We ran hybrid DFT (HSE06) on orthorhombic MgTa₂S₄ (Imm2, no. 44) and found that its calculated largest energy gap near the Fermi level is 0.526 eV and its calculated E_LUMO − E_HOMO is 0.526 eV. When the (112̄0) surface of hexagonal Mg₃Pd (P6₃/mmc, no. 194) (film 4.6 angstroms in thickness) is calculated with r2SCAN+SOC (remark: doubtful), the average DOS within approximately ±0.2 eV of the Fermi level is 0.399 states/eV per atom. When hexagonal CaC₆ (P6₃/mmc, no. 194) is calculated with HSEsol, the elastic constant C33 is 126.4 GPa, the elastic constant C44 is 18.91 GPa and the Poisson's ratio (Hill) is 0.237. When a two-dimensional crystal of monoclinic Bi₅SbS₄Te₅ (Cm, no. 8) (layer count 1) is calculated with DFT (r2SCAN), the calculated Eg is 1.36 eV. When delta′-dititanium nitride (I4₁/amd, no. 141) is calculated with mBEEF, the average DOS within approximately ±0.4 eV of the Fermi level is 0.461 states/eV per atom. We ran EAM (force field) on CoNi3 (R-3m) and found that its elastic constant C44 is 68.76 GPa, its Poisson's ratio (Hill) is 0.307, its polycrystalline longitudinal elastic wave velocity vl is 5.663 km/s, its speed of sound (shear waves, polycrystal) is 2.990 km/s and its Debye temperature (elastic) is 448.0 K. When orthorhombic LaY₃Si₄ (Amm2, no. 38) is calculated with HISS+SOC, the cell volume per atom is 22.5 Å3/atom. We ran DFT (PBEsol) on monoclinic BaZrP₂ (C2/m, no. 12) and found that its cell volume per atom is 23.8 Å3/atom. We ran DFT (r2SCAN) on a neutral In-on-Au antisite in Ba2AuInO4 (P4/mmm) (32-atom cell, from the pure elements) and found that its E_f is 0.91 eV. We ran DFT (r2SCAN) on cubic RhZn (Pm3̄m, no. 221) and found that its cell volume per atom is 13.3 Å3/atom. When a neutral N interstitial in NbIn (I4/mmm) (24-atom cell, Nb-rich) is calculated with PET-OMat-S (machine-learned potential), the E_f is -0.75 eV. When the (100) surface of orthorhombic KLi₂Sb (Pmmn, no. 59) (film 14.2 angstroms in thickness) is calculated with WC, the VBM depth below vacuum is 3.81 eV. We ran DFT (r2SCAN) on tetragonal Zr₂TiSi₂ (P4/mbm, no. 127) and found that its a-axis lattice constant is 6.865 Å and its unit cell dimension c is 3.752 Å. When Ti2Ru3Ni2Al3 (P4mm) is calculated with DFT (PBEsol), the average DOS within approximately ±0.2 eV of the Fermi level is 0.372 states/eV per atom, the isotropic shear modulus μ (Hill approximation) is 107.1 GPa, the Hill-averaged Young's modulus is 273.0 GPa, the elastic constant C11 is 342.6 GPa, the elastic constant C12 is 137.2 GPa and the elastic constant C13 is 120.9 GPa. When In0.5Al0.5P (zincblende random alloy, F-43m) is measured, the smallest direct gap is 2.6 eV (film, low-temperature optical absorption). We ran hybrid DFT (HSE06) on monoclinic ordered In₀.₅Al₀.₅P (Cm, no. 8) and found that its calculated largest energy gap near the Fermi level is 2.209 eV and its calculated E_LUMO − E_HOMO is 2.209 eV. When a neutral Pt-on-Si antisite (Pt_Si) (site 2 of 3) in tetragonal La₂Pt₃InSi₄ (P4̄m2, no. 115) (periodic cell with 30 atoms) is calculated with SOGGA, the average DOS within approximately ±0.4 eV of the Fermi level is 0.349 states/eV per atom. We ran DFT (PBEsol) on the (010) surface of monoclinic Ag₂HgSiS₃Te (Cm, no. 8) (film 4.0 angstroms in thickness) and found that its VBM depth below vacuum is 5.47 eV. When cubic Cs₂MnCl₆ (Fm3̄m, no. 225) is calculated with PBEsol+DMFT, the maximum PM-phase persistent d-shell moment is 3.245 μ_B and the largest instantaneous d-shell moment m_inst is 3.454 μ_B. We ran hybrid DFT (HSE06) on the (10-10) surface of Sc4Ru3Ga (R-3m) (3.9 Å film) (remark: doubtful: it includes the strain energy of another functional's geometry) and found that its E_surf is 1.84 J m-2. When monoclinic La₃AgO₆ (P2/m, no. 10) is calculated with DFT (PBEsol) (remark: doubtful), the electron band mass is 1.79 m₀. We ran r2SCAN+rVV10 on the (010) surface of monoclinic Ag₂CdSiS₃Se (Cm, no. 8) (film 15.7 angstroms in thickness) and found that its VBM depth below vacuum is 6.15 eV. When a neutral Pt vacancy (next to 4 Au and 8 Pt) in Pt6AuGa (P4/mmm) (32-atom cell, from the pure elements) is calculated with r2SCAN+SOC, the E_f is 1.03 eV. When monoclinic CsKAcBiTe₄ (P2/m, no. 10) is calculated with hybrid DFT (HSE06), the calculated Eg is 1.93 eV. We ran hybrid DFT (HSE06) on a (100)-oriented slab of ZrCoBC (around 10 Å in thickness, indices relative to the ordered structure's axes) and found that its average DOS within approximately ±0.2 eV of the Fermi level is 0.257 states/eV per atom. When orthorhombic CoC₄N₂H₄Cl₂ (Cmmm, no. 65) is calculated with PBEsol+SOC, the net magnetization is 0.23 μB/atom. We ran DFT (r2SCAN) on a Ge atom occupying an Al lattice site (Ge_Al) (11-fold site) in ε-Fe₅Al₈ (1 of 16 replaced) and found that its average DOS within approximately ±0.4 eV of the Fermi level is 0.374 states/eV per atom, its spin polarization near the Fermi level is -20.54 %, its total spin magnetic moment of the cell is 17.28 μ_B and its maximum local spin moment is 2.378 μ_B. When the (100) surface of VO (P4/nmm) (9.8 Å film) is calculated with DFT (PBEsol), the E_vac − EF is 3.40 eV. When the (11-20) surface of MnHgSe2 (R-3m) (5.0 Å film) is calculated with hybrid DFT (HSE06) (remark: doubtful: it includes the strain energy of another functional's geometry), the E_surf is 0.40 J m-2. We ran rMS-RPBEl on a neutral vacancy on the P sublattice (V_P) (next to 6 Co and 3 Sc) in trigonal ScCoP (P31m, no. 157) (periodic cell with 27 atoms) and found that its average DOS within approximately ±0.4 eV of the Fermi level is 0.294 states/eV per atom, its spin polarization near the Fermi level is -7.16 %, its total spin magnetic moment of the cell is 8.084 μ_B and its maximum local spin moment is 1.206 μ_B. We ran DFT-LDA on the (101̄0) surface of trigonal Co₃AuSn₂ (P3̄m1, no. 164) (film 3.7 angstroms in thickness) and found that its net magnetization is 0.76 μB/atom. When a neutral La-on-Au antisite (La_Au) in monoclinic La₃Rh₇Au₂ (C2/m, no. 12) (36-atom supercell, referenced to the pure elements) is calculated with DFT (PBEsol), the E_f is -0.12 eV. We ran MACE-MPA-0 (machine-learned potential) on the (100) surface of tetragonal Fe₂MnGeN (I4/mcm, no. 140) (film 5.1 angstroms in thickness) (remark: not the ground state) and found that its E_surf is 1.27 J m-2.